compound	symmetry	system	functional	volume per atom [Å^3/atom]	observed
monoclinic Ge5SnN8	Pm, monoclinic	(100) in-plane biaxial strain of +1%	PET-OMat-S (machine-learned potential)	13.6	-
Hg5S4Se	R3m	-	Stillinger-Weber (force field)	25.7	-
NiAs-type NiTe	P63/mmc	+0.5% biaxial strain in the (0001) plane	r²SCAN	18.4	unstrained NiTe (P63/mmc): volume = 18.45 Å³/atom (diffraction)
tetragonal Ti2BiAlO6	P4/mmm, tetragonal	under an applied pressure of 2.5 GPa	GGA-PBEsol	11.6	-